tetragonal WO3 [No. 129] was studied in AM05, where its computed energy gap equals 0.58 eV. In experiments on WO3 (phase not stated), the band gap is 2.8 eV (indirect, approximate).
Within r²SCAN+rVV10, rhombohedral Ga3Al4P3As4 [No. 160] is found to have a computed energy gap of 1.55 eV.
orthorhombic BaAu2SiTe4 [No. 23] was studied in LC-ωPBE, where its computed energy gap equals 5.24 eV.
Ta8AlGaGe2 [P422] (+2.4% biaxial strain in the (001) plane, other dimensions held) was studied in DFT-HSE06, where its computed energy gap equals 0.00 eV.
Within DFT-HSE06, Ba4AsCl5 [Immm] is found to have a computed energy gap of 2.32 eV.
Within DFT-HSE06, tetragonal CaYPt2 [No. 123] (-1.5% uniaxial strain parallel to [001]) is found to have a computed energy gap of 0.00 eV.
tetragonal GaAs [No. 136] (+3.6% (001) biaxial strain) was studied in r²SCAN0, where its computed energy gap equals 1.64 eV. In experiments on GaAs (phase not stated), the band gap is 1.42 eV (approximate, undoped).
Within vdW-DF3-opt2, cubic Mg3CdTe4 [No. 215] is found to have a computed energy gap of 1.76 eV. As measured, Mg3CdTe4 (alloy, F-43m) has a band gap of 2.8 eV (film).
rhombohedral MgCdZn3S5 [No. 160] was studied in DD-RSH-CAM, where its computed energy gap equals 3.52 eV.
tetragonal Cs2CaCdSb2 [No. 115] was studied in DFT-r2SCAN, where its computed energy gap equals 1.02 eV.
wurtzite InSb [No. 186] ([1-100]–[0001] shear strain: +1.8%) was studied in M06-2X, where its computed energy gap equals 2.77 eV. In experiments on unstrained InSb (sphalerite, F-43m), the band gap is 0.18 eV (at Γ).
Within DFT-r2SCAN, orthorhombic NaIn2I3 [No. 71] (-4.5% (010) biaxial strain) is found to have a computed energy gap of 1.58 eV.